Computed values

DFT (PBE) run on TiVO4 (Cmmm), (010) surface, 6.5 Å film finished: max. atomic spin moment ms = 1.111 μB
DFT (r2SCAN) run on AlBN₂ (No. 156), neutral N vacancy (next to 1 Al and 3 B), biaxially strained by -1% in the (0001) plane, cell of 36 atoms finished: max. atomic spin moment ms = 0.127 μB
DFT (PBEsol) run on Br₆Mg₂V (No. 162) finished: max. atomic spin moment ms = 2.585 μB
DFT (r2SCAN) run on PtS₆Sn₂ (No. 164), substitutional N impurity at the S site (site 1 of 3), 1-in-24 replacement finished: max. atomic spin moment ms = 0.618 μB
DFT (r2SCAN) run on Sb₂SeTe₂, neutral Sb vacancy (next to 6 Te) in a sheet, calculated in a cell of 35 atoms finished: max. atomic spin moment ms = 0.068 μB
DFT (PBEsol) run on MgCu2O3 (Pmmn), (100) surface, 8.1 Å film finished: max. atomic spin moment ms = 0.000 μB
DFT (PBE) run on ordered Sc₀.₅Al₀.₅N (No. 156), substitutional Ca impurity at the Sc site, 1-in-9 replacement finished: max. atomic spin moment ms = 0.276 μB
RPBE run on ordered Ge₁.₅Si₁.₅N₄ (No. 174), neutral Si vacancy, calculated in a cell of 28 atoms finished: max. atomic spin moment ms = 0.356 μB
DFT-LDA run on chromium thiophosphate (No. 12) finished: max. atomic spin moment ms = 3.111 μB [measured: ordered moment = 2.8 μB (for Cr, give or take 0.1, at 3 K, by neutron diffraction, on a powder)]
DFT (r2SCAN) run on F₆LiRu (No. 148) finished: max. atomic spin moment ms = 2.214 μB
DFT (PBEsol) run on MnAl2Te4 (Fmm2) finished: max. atomic spin moment ms = 4.099 μB
DFT (PBE) run on BrMnS₂Sb (No. 12), (010)-oriented surface, slab thickness = 5.7 Å finished: max. atomic spin moment ms = 4.628 μB
DFT (PBE) run on AlGa₂N₃ (No. 186), neutral Al vacancy, calculated in a cell of 48 atoms finished: max. atomic spin moment ms = 0.518 μB
DFT-LDA run on InCr2FeO4Cl4, sheet (remark: not the ground state) finished: max. atomic spin moment ms = 3.682 μB
DFT (PBE) run on alpha-silicon nitride, substitutional vanadium impurity at the Si site (site 1 of 2), 1-in-12 replacement (remark: doubtful) finished: max. atomic spin moment ms = 0.921 μB
DFT (PBEsol) run on Cl₄MnNa₂ (No. 55), (010)-oriented surface, slab thickness = 11.7 Å finished: max. atomic spin moment ms = 4.269 μB
DFT (r2SCAN) run on Mn₂O₆SnTi (No. 146) finished: max. atomic spin moment ms = 4.170 μB
HSE03 run on CoFeSi₂ (No. 4), (100)-oriented surface, slab thickness = 4.4 Å finished: max. atomic spin moment ms = 2.586 μB
DFT (PBE) run on BaSrTi2O6 (Amm2), N substituting for O (site 2 of 4), 16.7% N (remark: doubtful) finished: max. atomic spin moment ms = 0.254 μB
RPBE run on rhombohedral CrCl3 (R-3), sheet, 2 layers finished: max. atomic spin moment ms = 2.730 μB
DFT (PBE) run on cuprite (copper(I) oxide), neutral H interstitial defect, calculated in a cell of 24 atoms finished: max. atomic spin moment ms = 0.151 μB
DFT (PBEsol) run on ClCs₄F₂I (No. 83), substitutional Te impurity at the Cl site, 1-in-4 replacement (remark: doubtful) finished: max. atomic spin moment ms = 0.676 μB
DFT (PBE) run on Ti3MnO8 (P63mc) finished: max. atomic spin moment ms = 2.758 μB
DFT (PBEsol) run on manganese(II) sulfate (No. 63) finished: max. atomic spin moment ms = 4.093 μB [measured: ordered moment = 4.8 μB (orthorhombic, for Mn, 4.2 K)]
DFT-LDA run on CuRh (No. 187), (11-20)-oriented surface, slab thickness = 6.7 Å (remark: doubtful) finished: max. atomic spin moment ms = 0.000 μB
HSE03 run on CeORbSe (No. 25), at a (001) biaxial strain of +1.2%, indices referred to the ordered structure's axes finished: max. atomic spin moment ms = 0.881 μB
DFT (PBE) run on CaSO4 (F-43m), neutral S vacancy, 24-atom cell (remark: doubtful) finished: max. atomic spin moment ms = 1.324 μB
DFT (PBEsol) run on FeAsS (P21/c), Se substituting for As, 1 in 12 finished: max. atomic spin moment ms = 0.174 μB
HSEsol run on VSn3O8 (Immm) finished: max. atomic spin moment ms = 1.002 μB
DFT (PBE) run on delafossite CuO₂Rh, neutral Cu vacancy, biaxially strained by +3% in the (0001) plane, cell of 28 atoms finished: max. atomic spin moment ms = 0.104 μB
DFT (PBEsol) run on CoSO4 (Cmcm) finished: max. atomic spin moment ms = 2.600 μB [measured: ordered moment = 3.3 μB (CrVO4 type, for Co)]
DFT-LDA run on ordered W₀.₇₅Mo₀.₂₅STe (No. 156), neutral S-on-W antisite (site 2 of 3), calculated in a cell of 36 atoms finished: max. atomic spin moment ms = 0.000 μB